Simulation summary

CoNiF4 (Cmmm), (001) biaxial strain, ε = +2.4% by LDA+U (remark: doubtful: the cell isn't fully relaxed) -> calculated band gap 1.7 eV
WOTe (P-6m2), in the WOSe lattice by DFT (LDA) -> N(E) within ~0.2 eV of E_F 0.386 states/eV per atom
V6GaSi (Pm-3), (001) biaxial strain, ε = -1.5% by DFT (PBEsol) -> V/N 13 Å^3/atom
Ru2GeSi (P4/mmm) by DFT (PBEsol) -> N(E) within ~0.2 eV of E_F 0.170 states/eV per atom, average Fermi velocity 8.094 10⁵ m/s
Ge2Ga2S5 (P-3m1) by DFT (LDA) -> N(E) within ~0.2 eV of E_F 0.146 states/eV per atom, C11 78.22 GPa, C12 96.23 GPa, C13 29.51 GPa, C33 65.65 GPa, C44 2.81 GPa
CsGeI2Br (P4/mmm) by SCAN -> orientationally averaged effective hole mass (harmonic average) 0.052 m₀
NbP2 (I4/mmm), in the NbAs2 lattice by DFT (PBEsol) -> average nearest-neighbor distance ⟨d_NN⟩ 2.710 Å, average distance from the P site to its 10 nearest neighbors 2.803 Å
TiSn2Se6 (R-3) by DFT (LDA) -> N(E) within ~0.2 eV of E_F 0.491 states/eV per atom
Pt2Ni3Cu5 (C2/m) by EAM (force field) -> bulk modulus B 178 GPa
LiNbO3-type MgSiO3 by DFT (PBE) -> frequency of the lowest Γ-point optical mode (negative values denote imaginary frequencies) 270.9 cm⁻¹, ε_∞ (isotropic average) 3.365, direction-averaged n(0) 1.835, extraordinary minus ordinary refractive index 0.010; vs experimental value: MgSiO3 (Pbca): electronic permittivity = 2.76 (along a, 60 K, polarised infrared reflectance); MgSiO3 (enstatite): refractive index = 1.65 (approximate average index); MgSiO3 (enstatite, Pbca): size of the birefringence = 0.01 (at 589 nm)
Cu2InAlO4 (P-3m1) by PW91 (remark: doubtful) -> orientationally averaged effective hole mass (harmonic average) 3.462 m₀
SiGe (R-3m) by HSEsol -> calculated min. direct gap 1.019 eV
NaSnP (P63mc), under biaxial strain of +3% in the (10-10) plane, other dimensions fixed by AM05 -> orientationally averaged effective hole mass (harmonic average) 0.472 m₀, E_strain 8.858 meV per atom, mean in-plane stress σ_∥ (positive = tensile) 1.931 GPa
3C-SiC (F-43m) by WC -> calculated min. direct gap 4.459 eV; vs experimental value: smallest direct gap = 6.0 eV (cubic, 300 K)
monoclinic ZrO2, (010) biaxial strain, ε = +0.8% by PBE0@PBE -> calculated band gap 6.4 eV; vs experimental value: unstrained ZrO2 (monoclinic, P21/c): band gap = 5.83 eV (direct)
Ti3Sn (Fm-3m) by DFT (r2SCAN) -> V/N 18 Å^3/atom